stannite Cu2ZnSiS4
functional: PET-OMat-S (machine-learned potential)
volume per atom: 18.3 Å^3/atom
experiment: Cu2ZnSiS4 (Pmn21): volume = 18.26 Å³/atom (296 K, diffraction)

PdNi2In (space group No. 119)
functional: DFT-PBEsol
average DOS within approximately ±0.2 eV of the Fermi level: 1.213 states/eV per atom
mean magnitude of the group velocity on the Fermi surface: 2.232 10⁵ m/s

LaRuSbO6 (space group P312)
functional: optPBE-vdW
Voigt–Reuss–Hill shear modulus: 50.00 GPa
Hill Young's modulus E_H: 133.3 GPa
elastic constant C11: 232.8 GPa
elastic constant C12: 125.4 GPa
elastic constant C13: 93.39 GPa
elastic constant C33: 151.6 GPa

Hg2Be4SeTe5 (space group P3m1)
functional: PET-OMAD-S+D3(BJ) (machine-learned potential)
formation energy per atom: -0.18 eV/atom

CsRbBr2I4 (space group R-3m)
functional: DFT-PBEsol
Debye temperature (elastic): 87.46 K

La2YO2 (space group No. 139)
functional: r2SCAN+SOC
average DOS within approximately ±0.2 eV of the Fermi level: 1.020 states/eV per atom

Ni4Ag3In3 (space group No. 10)
functional: DFT (r2SCAN)
volumetric mass density: 8.974 g/cc
average nearest-neighbor distance: 2.577 Å
unit cell dimension a: 5.230 Å
lattice constant b: 4.193 Å
lattice parameter c: 7.629 Å
lattice parameter β (conventional cell): 93.03 degrees

TiTaSTe3 (space group No. 156)
functional: DFT (LDA)
remark: doubtful: it includes the strain energy of another functional's geometry
formation energy per atom: -0.70 eV/atom

CaGeSe2O8 (space group No. 166), same cell size and shape as CaGeS2O8
functional: DFT-PBEsol
directionally averaged hole effective mass (harmonic mean): 1.563 m_0

CuCrO4 (space group No. 63), under uniaxial strain of +1.6% in the [100] direction
functional: DFT (r2SCAN)
remark: doubtful: this method may have relaxed the cell to another structure than the given one
volume per atom: 11.7 Å^3/atom

AgScF4 (space group No. 123)
functional: hybrid DFT (HSE06)
calculated band gap: 4.64 eV

MgNi2Ga (space group No. 225)
functional: hybrid DFT (HSE06)
average DOS within approximately ±0.4 eV of the Fermi level: 0.446 states/eV per atom

Cd6S2Se3Te (space group No. 6)
functional: DFT (r2SCAN)
unit cell dimension a: 7.489 Å
lattice constant b: 4.335 Å
lattice parameter c: 10.60 Å
volumetric mass density: 5.324 g/cc
average nearest-neighbor distance: 2.611 Å
lattice parameter β (conventional cell): 90.22 degrees

CdIrNiGa (space group No. 216)
functional: r2SCAN-L
average DOS within approximately ±0.2 eV of the Fermi level: 0.519 states/eV per atom
mean magnitude of the group velocity on the Fermi surface: 4.860 10⁵ m/s

Mn8C (space group No. 225)
functional: MACE-MPA-0 (machine-learned potential)
bulk modulus K: 180 GPa

PtPd2Au (space group P4/mmm)
functional: DFT-PBEsol
remark: without LO-TO splitting
highest optical phonon frequency at Γ: 204 cm-1